Calculated properties

r²SCAN predicts that Ta$_{2}$Zr in P6$_{3}$/mmc has a shortest Ta–Ta distance of 2.72 angstrom and a minimum Zr–Ta interatomic distance of 3.21 angstrom.
r²SCAN gives CrMn$_{2}$Zn in Fm$\bar{3}$m an ε′(633 nm) of 1.9 and an imaginary part of the dielectric function at 633 nm of 6.4.
r²SCAN predicts that ordered VW$_{0.5}$Mo$_{0.5}$ in Fm$\bar{3}$m has an unscreened free-electron (Drude) plasma energy of 7.75 eV, a first (lowest) plasmon energy of 11.35 eV, a solar energy absorption of an opaque layer of 34 %, a fraction of daylight transmitted by a 10-nm-thick film of 16 % and a mean imaginary part of the interband dielectric function from 800 to 2500 nm of 29.
r²SCAN predicts that RhYZn in Cmcm has an yttrium 4d density of states at the Fermi energy per eV per yttrium atom of 0.73, a rhodium 4d density of states at the Fermi energy per eV per rhodium atom of 0.29 and a zinc 3d density of states at the Fermi energy per eV per zinc atom of 0.012.
r²SCAN predicts that Ba$_{2}$BiCu$_{2}$S$_{5}$ in C2/m has a width of the hyperbolic region of 0.49 eV and a mean imaginary part of the interband dielectric function from 800 to 2500 nm of 3.6.
r²SCAN+rVV10 shifted to the HSE06 gap predicts that C$_{12}$H$_{16}$Cl$_{2}$O$_{2}$ in P2$_{1}$/c has an absorption threshold for vertical transitions at α = 1 μm⁻¹ of 4.48 eV, a calculated onset energy in excess of the band gap E$_{g}$ of 0.02 eV, an absorption threshold for vertical transitions at α = 10 μm⁻¹ of 4.54 eV, an optical absorption coefficient for vertical transitions at a wavelength of 589 nm of 0.00 per μm and a photovoltaic efficiency limit of a 0.5 μm film from direct optical transitions of 0.0 %.
HSE06 gives Cl$_{5}$CuRb$_{2}$Sr in Cmc2$_{1}$ a calculated electronic band gap of 3.98 eV.
r²SCAN+rVV10 gives AsP in P$\bar{3}$m1 a formation energy from the elements of 0.07 eV/atom.
r²SCAN gives Cs2BaNb2O7 in C2/m a number of electrons in occupied 5p states per Cs atom of 5.9, an occupied Cs 5p band centre relative to the VBM of -7.09 eV, a number of electrons in occupied 5p states per Ba atom of 5.9, an occupied Ba 5p band centre relative to the VBM of -10.15 eV, a number of electrons in occupied 4d states per Nb atom of 2.6 and an occupied Nb 4d band centre relative to the VBM of -3.31 eV.
r²SCAN+U gives B$_{2}$FeMnO$_{6}$ in P$\bar{1}$ a m$_{e}$* (DOS) of 1.0 m₀, a conduction band effective density of states N$_{c}$ at 300 K of 2.5e+19 cm^-3, a splitting between the lowest CB and the next like-spin CB of 1.12 eV, an energy of the opposite-spin conduction band minimum above the CBM of 2.63 eV, a hole mass of 1.2 m₀ and a density of states effective mass of holes of 0.92 m₀.
r²SCAN predicts that C$_{2}$Ga$_{2}$TiV$_{3}$ in P3m1 has a C$_{abs}$/V of a small sphere in water (400–700 nm) of 12 μm²/μm³ and a C$_{abs}$/V of a small sphere in water (700–1350 nm) of 5.1 μm²/μm³.
r²SCAN predicts that L12 Pt$_{3}$Ti in Pm$\bar{3}$m has a Bader volume averaged over Ti sites of 8.8 Å^3 and a Bader volume averaged over Pt sites of 17.1 Å^3.
r²SCAN+rVV10 predicts that Bi$_{6}$MnTe$_{10}$ in R$\bar{3}$m has an average Bader charge of Bi of 0.77 e, an average Bader charge of Mn of 1.01 e and an average Bader charge of Te of -0.56 e.
r²SCAN predicts that NpO$_{5}$S in C2/c has a magnetic moment per atom of 0.43 Bohr magnetons per atom.
r²SCAN gives InLaPt$_{4}$ in Cmmm a Fermi-level density of states of 0.32 per eV per atom.
r²SCAN gives InMg$_{3}$Pt in Pmmn (remark: metallic, and in good metals electrons carry most of the heat) a K/G of 2.45, a longitudinal sound velocity of 4.05 km/s, a shear-wave speed c$_{s}$ of 2.08 km/s, a Debye velocity of 2.33 km/s, a Debye temp. of 254 K and a κ$_{L}$,min of 0.61 W/(m·K).
r²SCAN predicts that Ca2Pt2In3Sn in Cm has a calcium 3d density of states at the Fermi energy per eV per calcium atom of 0.27, a platinum 5d density of states at the Fermi energy per eV per platinum atom of 0.16, an indium 5s density of states at the Fermi energy per eV per indium atom of 0.051, an indium 5p density of states at the Fermi energy per eV per indium atom of 0.34, a tin 5s density of states at the Fermi energy per eV per tin atom of 0.046 and a tin 5p density of states at the Fermi energy per eV per tin atom of 0.31.
r²SCAN shifted to the HSE06 gap predicts that cotunnite-type S$_{2}$Th has a calculated onset energy in excess of the band gap E$_{g}$ of 0.87 eV, an absorption threshold for vertical transitions at α = 10 μm⁻¹ of 3.35 eV, an optical absorption coefficient for vertical transitions at a wavelength of 589 nm of 0.086 per μm and a photovoltaic efficiency limit of a 0.5 μm film from direct optical transitions of 8.4 %.
r²SCAN+rVV10 gives KGdZnS3 in Cmcm a m$_{h}$* along a of 0.44 m₀, a m*$_{h}$,b of 3.2 m₀ and a c-axis hole effective mass of 7.3 m₀.
r²SCAN gives LaPt$_{2}$Y$_{3}$ in Pmc2$_{1}$ a single-crystal elastic constant C11 of 99.4 GPa, a single-crystal elastic constant C12 of 62.3 GPa, a single-crystal elastic constant C13 of 48.3 GPa, a single-crystal elastic constant C22 of 97.4 GPa, a single-crystal elastic constant C23 of 49.4 GPa and a single-crystal elastic constant C33 of 96.6 GPa.
r²SCAN+rVV10 gives SbZn in P2$_{1}$/c a bulk modulus B$_{0}$ of 51 GPa. As measured, SbZn (Pbca) has a bulk modulus of 54.75 GPa (single crystal, 300 K, Hill average of ultrasonic elastic constants).
r²SCAN+U predicts that GaO$_{8}$V$_{3}$Zn$_{2}$ in R$\bar{3}$ has a single-crystal elastic constant C11 of 299 GPa, a single-crystal elastic constant C12 of 136 GPa, a single-crystal elastic constant C13 of 129 GPa, a single-crystal elastic constant C33 of 331 GPa, a single-crystal elastic constant C44 of 70.3 GPa and a single-crystal elastic constant C14 of 16.9 GPa.
r²SCAN+rVV10 predicts that GeNO$_{2}$ in Pm has a single-crystal elastic constant C44 of 6.3 GPa, a single-crystal elastic constant C55 of 10.7 GPa, a single-crystal elastic constant C66 of 14.5 GPa, a single-crystal elastic constant C15 of 1.5 GPa, a single-crystal elastic constant C25 of 3.3 GPa and a single-crystal elastic constant C35 of -2.1 GPa.
r²SCAN predicts that Lu$_{2}$O$_{4}$Zn in C2/m has a bulk modulus B$_{0}$ of 138 GPa.
HSE06 gives chalcopyrite MgP$_{2}$Si a calculated direct band gap of 2.00 eV and a calculated E$_{g}$^SOC of 2.00 eV. Experimentally, it has a band gap of 2.2 eV and a band gap of 2.34 eV (chalcopyrite, UV-vis-NIR transmittance).
r²SCAN+rVV10 gives AlBiSe$_{5}$Sr$_{2}$ in Cmc2$_{1}$ a slope of E$_{g}$ versus pressure of -16.6 meV/GPa, a calculated change in band gap per unit volumetric strain of 0.74 eV, a calculated volume deformation potential of the minimum direct band gap of -0.02 eV and a hydrostatic bulk modulus of 44.4 GPa.
r²SCAN+rVV10 gives Cd$_{2}$HgS$_{2}$Se in Cmc2$_{1}$ a magnitude of C$_{Q}$(S) of 4.17 MHz and a highest pure quadrupole resonance frequency of sulfur of 2.10 MHz.
r²SCAN+rVV10 gives Cs$_{2}$GaS$_{4}$Ti in Fddd a calculated direct band gap of 0.71 eV.
r²SCAN predicts that CaLaSnZn in F$\bar{4}$3m has an interband part of Im ε(ω) at a photon energy of 0.5 eV of 22, an interband part of Im ε(ω) at a photon energy of 0.75 eV of 19, an interband part of Im ε(ω) at a photon energy of 1 eV of 20, an interband part of Im ε(ω) at a photon energy of 1.25 eV of 23, an interband part of Im ε(ω) at a photon energy of 1.5 eV of 17 and an interband part of Im ε(ω) at a photon energy of 2 eV of 16.
r²SCAN predicts that B$_{4}$EuOs$_{4}$ in P4$_{2}$/n has an average Bader charge of Eu of 1.48 e, an average Bader charge of Os of -0.21 e and an average Bader charge of B of -0.16 e.
r²SCAN gives B$_{3}$Co$_{7}$Er$_{2}$ in P6/mmm a number of electrons in occupied 5d states per Er atom of 2.3, a centroid of the occupied Er 5d PDOS (E$_{F}$ = 0) of -2.96 eV, a number of electrons in occupied 3d states per Co atom of 7.8, a centroid of the occupied Co 3d PDOS (E$_{F}$ = 0) of -2.45 eV, a number of electrons in occupied 2p states per B atom of 2.7 and a centroid of the occupied B 2p PDOS (E$_{F}$ = 0) of -4.13 eV.
r²SCAN+rVV10 gives AsSe$_{2}$ in C2 a single-crystal elastic constant C44 of 4.7 GPa, a single-crystal elastic constant C55 of 5.2 GPa, a single-crystal elastic constant C66 of 18.7 GPa, a single-crystal elastic constant C15 of 2.0 GPa, a single-crystal elastic constant C25 of -0.9 GPa and a single-crystal elastic constant C35 of -1.4 GPa.